Calculated properties

| Crystal | Symmetry | Case | Theory | Remark | Result | observed |
|---|---|---|---|---|---|---|
| Ag2GeTe4Zn | I-4 | - | r2SCAN + spin-orbit coupling | The undoped crystal's own electrons and holes change the coefficient by 10 μV/K or more up to 10¹⁹ per cm³ at 600 K and up to 10¹⁹ at 900 K, and the second set's often at heavier doping and lower temperature too. Those values, of which some even have their sign reversed, hang on the gap, and on giving electrons and holes the same relaxation time. r2SCAN usually makes a gap too narrow. HSE06 gives these bands a gap of 0.72 eV | undoped conductivity over relaxation time (300 K) 0.0033 ×10¹⁸ per Ω m s; undoped conductivity over relaxation time (600 K) 0.17 ×10¹⁸ per Ω m s; undoped conductivity over relaxation time (900 K) 0.88 ×10¹⁸ per Ω m s | - |
| K8Sb4Sn | Fd-3m | at 300 K | r2SCAN+rVV10 | - | median free path (heat carriers) 29 nm; median speed (heat carriers) 1.6 km/s; median lifetime (heat carriers) 15 ps | - |
| 2H-tin disulfide | - | - | r2SCAN+rVV10 | without LO-TO splitting | top optical phonon 344 cm-1 | highest zone-centre phonon 339 cm⁻¹ (single crystal, room-temperature far-infrared reflectivity) |
| CaBiCuS3 | P21/m | electrons | HSE06 + spin-orbit coupling | - | highest power factor over relaxation time (300 K) 6.4 ×10¹⁰ W/(m K² s); highest power factor over relaxation time (600 K) 12 ×10¹⁰ W/(m K² s); highest power factor over relaxation time (900 K) 15 ×10¹⁰ W/(m K² s) | - |
| Cd2TeS | R3m | - | r2SCAN+rVV10 and r2SCAN | - | mean electronic permittivity 6.88 | - |
| CaO7Si2Zr | C2 | at 300 K | r2SCAN | - | lattice thermal conductivity 3.3 W/(m K); isotopically pure lattice thermal conductivity 3.3 W/(m K); lattice thermal conductivity in 100 nm grains 2.7 W/(m K); lattice thermal diffusivity 1.5 mm²/s; isochoric heat capacity 2.25 MJ/(m³ K); heat capacity weighted anharmonic linewidth percent of frequency 3.2 | - |
| I2OSr2 | Ibam | conduction-band electrons | HSE06 + spin-orbit coupling | - | highest power factor over relaxation time (300 K) 4.2 ×10¹⁰ W/(m K² s); highest power factor over relaxation time (600 K) 14 ×10¹⁰ W/(m K² s); highest power factor over relaxation time (900 K) 23 ×10¹⁰ W/(m K² s) | - |
| monoclinic gallium(III) sulfide | - | conduction-band electrons | r2SCAN + spin-orbit coupling | - | Seebeck coefficient at 900 K (doping 1e+18 per cm³) -536 μV/K; Seebeck coefficient at 900 K (doping 1e+19 per cm³) -344 μV/K; Seebeck coefficient at 900 K (doping 1e+20 per cm³) -195 μV/K; Seebeck coefficient at 900 K (doping 1e+21 per cm³) -97 μV/K | - |
| TlErS2 | R-3m | - | r2SCAN + spin-orbit coupling | - | undoped Seebeck coefficient (900 K) 335 μV/K | - |
| CHf2Tl | P63/mmc | - | r2SCAN | - | mean phonon frequency (Hf) 142 cm-1; mean phonon frequency (Tl) 82 cm-1; mean phonon frequency (C) 570 cm-1 | - |
| NbO4Zr | I41md | - | PBEsol+U | without LO-TO splitting | top optical phonon 775 cm-1 | - |
| Zr5Sb3S | P63/mcm | at 300 K | r2SCAN | - | median free path (heat carriers) 15 nm; median speed (heat carriers) 2.2 km/s; median lifetime (heat carriers) 7.3 ps | - |